Formula  Space group  System  experiment  Theory  Remark  Result
copper  -  (001) surface plane, t_film = 5.3 Å  -  DFT-PBEsol  -  DOS within ~0.2 eV of EF 0.318 states/eV per atom
hexagonal molybdenum monophosphide  -  (11-20) surface plane, t_film = 11.3 Å  -  DFT-PBE  -  surface formation energy 2.39 J m-2
trigonal Al3PAs2  P3m1, trigonal  (11-20) surface plane, t_film = 8.0 Å  -  MACE-MPA-0+D3(BJ) (machine-learned potential)  -  surface formation energy 0.92 J m-2
D019 Cd3Mg  P6_3/mmc, hexagonal  (0001) surface plane, t_film = 7.6 Å  -  DFT-PBE  -  workfunction 4.01 eV
orthorhombic VTa2C3  Immm, orthorhombic  -  -  DFT-PBEsol  -  incompressibility 331 GPa
indium monochloride  -  thin (001)-oriented layer, around 9 Å in thickness  -  DFT (LDA)  -  theoretical Eg 1.54 eV
SnSe2O6  Pa-3  -  a = 8.172 Å (single crystal, single-crystal X-ray diffraction)  DFT-PBE  -  cell parameter a 8.385 Å
rhombohedral Be3CdSSe3  R3m, rhombohedral  I_S, 1-in-4 replacement  -  MACE-MPA-0 (machine-learned potential)  -  substitutional energy 1.79 eV
monoclinic BeGeAsP  Pm, monoclinic  Ge_i⁰, calculated in a cell of 32 atoms  -  DFT-PBEsol  -  DOS within ~0.4 eV of EF 0.171 states/eV per atom
hexagonal Zn2CdSe3  P6_3mc, hexagonal  (10-10) surface plane, t_film = 7.1 Å  -  HSE06@PBE  -  theoretical Eg 2.41 eV
cubic NbTa3  Fm-3m, cubic  -  -  DFT-PBE  -  incompressibility 192 GPa
cubic anhydrous calcium sulfate  F-43m, cubic  (110) surface plane, t_film = 6.0 Å  -  PBE0@PBE  -  theoretical minimum vertical band gap 7.638 eV
trigonal Co2Fe  P-3m1, trigonal  -  -  DFT-PBEsol  doubtful: it includes the strain energy of another functional's geometry  enthalpy of formation 0.07 eV per atom
hexagonal Sn6Nb6Y  P6/mmm, hexagonal  -  -  PET-OMAD-S (machine-learned potential)  -  enthalpy of formation -0.38 eV per atom
hexagonal GaTlSeTe  P6_3mc, hexagonal  nanosheet, layer count 1  -  r²SCAN+rVV10  -  theoretical Eg 0.00 eV
monoclinic Li2NaN3C3O3  Cm, monoclinic  -  -  DFT-PBE  -  polycrystalline shear wave velocity 1.946 km s⁻¹; elastic-constant Debye temperature TD 279.4 K
W2NbS6  -  Cl_S (next to 1 Nb and 2 W) in a sheet, 1-in-30 replacement  -  r²SCAN+D3(BJ)  -  DOS within ~0.4 eV of EF 0.271 states/eV per atom
Fe3Sn  P63/mmc  (0001) surface, 6.4 Å film  -  DFT-PBEsol  -  surface formation energy 1.68 J m-2
4H-stannic sulfide  -  nanosheet, 2 monolayers  SnS2 (P-3m1): electron affinity = 4.16 eV (single crystal, 300 K, slight surface contamination, possible band bending, XPS and IPES)  r²SCAN+D3(BJ)  -  EA 5.28 eV
cubic NiCuPt  F-43m, cubic  V_Ni⁰, vs. pure elements, 24 atoms/cell  -  MACE-MPA-0 (machine-learned potential)  -  ΔEf 0.57 eV
Cd2Zn2S3Te  Pmm2  -  -  PET-OMat-S (machine-learned potential)  -  volume 25.3 A^3/atom
orthorhombic Ge2Si  Pmn2_1, orthorhombic  -  -  MACE-MPA-0 (machine-learned potential)  -  volume 22.2 A^3/atom
rhombohedral calcium nitride fluoride  R-3m, rhombohedral  (11-20) surface plane, t_film = 3.5 Å  -  PBE+D3  -  theoretical Eg 0.83 eV
Co4Pt2Ni  C2/m  (100) surface, 4.2 Å film  -  MACE-MPA-0 (machine-learned potential)  -  surface formation energy 2.14 J m-2